Calculated properties

Q: What does SCAN give for an Ar(i)[0] center in trigonal RhLiSe2 (P-3m1, trigonal) (calculated in a cell of 36 atoms) (remark: doubtful)?
A: The refractive index at 589 nm is 3.784 and the extinction coefficient at 193 nm is 1.598.

Task: estimate the TM result for a Cd(Au) center (site 2 of 3) in monoclinic Au12Ba (C2/m, monoclinic) (1 out of 24).
Answer: density of states within about 0.4 eV of the Fermi level 0.261 states/eV per atom

Task: estimate the PET-OMat-S (machine-learned potential) result for a V(Sr)[0] center in hexagonal Au2Pd3Sr (P6/mmm, hexagonal) (vs. pure elements, 36 atoms/cell).
Answer: formation energy 4.35 eV

Task: estimate the PBEsol result for a Hg(Ga) center (site 2 of 2) in rhombohedral Al3Ga2BN6 (R3, rhombohedral) (1 out of 8).
Answer: net spin moment of the cell 1 μB and largest spin moment on one atom 0.107 μB

Task: estimate the r2SCAN result for cubic rhodium trifluoride (Fd-3m, cubic).
Answer: lattice constant a 10.27 Å

Experimentally, undoped LiMgN (alloy, Fm-3m) has a band gap of 3.2 eV (photoacoustic spectroscopy).
Q: What does HSE06 give for a neutral Li vacancy in LiMgN (F-43m) (48-atom cell)?
A: The calculated widest gap near the Fermi level is 3.554 eV and the calculated gap between filled and empty levels is 0.000 eV.

Q: What does r2SCAN+rVV10 give for a Ge(Nb) center in cubic niobium-tin (1 out of 24)?
A: The density of states within about 0.4 eV of the Fermi level is 0.866 states/eV per atom.

Q: What does PBEsol give for rhombohedral Al2Co3Mo3 (R32, rhombohedral)?
A: The bulk modulus is 217 GPa.